DFT results

monoclinic LiAl3Ti2O9 (space group C2/m, #12); HSE; theoretical least direct gap 4.11 eV
tetragonal NaLaBe4N4 (space group I422, #97); HSE; theoretical least direct gap 2.99 eV
orthorhombic KAgMg2Cl6 (space group Pmc2_1, #26); r2SCAN+rVV10; theoretical least direct gap 4.16 eV
cubic TaReO6 (space group Fm-3m, #225); HSE; theoretical least direct gap 1.60 eV
antifluorite Li2Se; HSE; theoretical least direct gap 4.44 eV
cubic perovskite CsMgF3; r²SCAN; theoretical least direct gap 7.99 eV
rhombohedral BiRhO3 (space group R-3, #148); r²SCAN; theoretical least direct gap 1.23 eV
monoclinic Zr3N4 (space group P2_1/m, #11); r²SCAN; theoretical least direct gap 1.53 eV; vs lab value: Zr3N4 (cubic Th3P4 type, I-43d): band gap = 1.6 eV (direct; spectroscopy combined with theory, soft X-ray spectroscopy)
orthorhombic BaLu2Se4 (space group Pnma, #62); HSE; theoretical least direct gap 2.08 eV
orthorhombic ZnBeTe2 (space group Pmn2_1, #31); HSE; theoretical least direct gap 2.62 eV; density 5.37 g/cm³
L-SbOF (space group Pnma); HSE; theoretical least direct gap 4.59 eV
orthorhombic La3BiO4Se3 (space group Amm2, #38); r²SCAN; theoretical least direct gap 1.73 eV
monoclinic InHf2SbO8 (space group C2/m, #12); HSE; theoretical least direct gap 4.19 eV
Sc2O3 (space group P-3m1), no spin; HSE06+D3; theoretical least direct gap 5.76 eV; density 4.30 g/cm³; vs lab value: Sc2O3 (Ia-3): band gap = 6.3 eV; Sc2O3 (body-centred cubic, Ia-3): density = 3.864 g/cm³
monoclinic LiClO3 (space group C2/m, #12); HSE; theoretical least direct gap 7.51 eV
rhombohedral PbMg(CO3)2 (space group R-3, #148); HSE; theoretical least direct gap 5.95 eV
orthorhombic BiCoO3 (space group Pnma, #62), spin polarisation off; r2SCAN+U; theoretical least direct gap 0.96 eV
tetragonal Sr3O(CO4) (space group I4/mcm, #140); HSE; theoretical least direct gap 6.60 eV
Pb3O2Se (space group Cm); r²SCAN; theoretical least direct gap 0.12 eV
ReO(PO4) (space group P4/n); r²SCAN; theoretical least direct gap 1.10 eV
cubic Cu4ZrS4 (space group P-43m, #215); HSE; theoretical least direct gap 2.97 eV
trigonal PbBiReO7 (space group P-3, #147); HSE; theoretical least direct gap 3.37 eV
tetragonal Sn2TeO7 (space group I-42d, #122); HSE; theoretical least direct gap 2.50 eV
rhombohedral Co3TeO6 (space group R3, #146); r2SCAN+U; theoretical least direct gap 1.93 eV
rhombohedral Ba2CuO2Cl (space group R-3m, #166); HSE; theoretical least direct gap 3.88 eV
rhombohedral GaAlSe2 (space group R3m, #160); HSE06+D3; theoretical least direct gap 2.42 eV; density 4.45 g/cm³; energy above competing phases 49 meV/atom
orthorhombic ThZnAsN (space group Cmc2_1, #36); HSE06+D3; theoretical least direct gap 2.12 eV; density 8.33 g/cm³; energy above competing phases 234 meV/atom
orthorhombic Ca2Si (space group Pnma, #62); HSE; theoretical least direct gap 0.71 eV; vs lab value: band gap = 0.9 eV (298 K)
c-BAs; HSE; theoretical least direct gap 4.11 eV; vs lab value: smallest direct gap = 4.12 eV (298 K, ellipsometry)
Ag2ZnBr4 (space group Fddd); HSE; theoretical least direct gap 3.14 eV
Sc2GeBr2 (space group R-3m); HSE; theoretical least direct gap 1.06 eV
Na4MoO5 (space group P-1); HSE; theoretical least direct gap 4.24 eV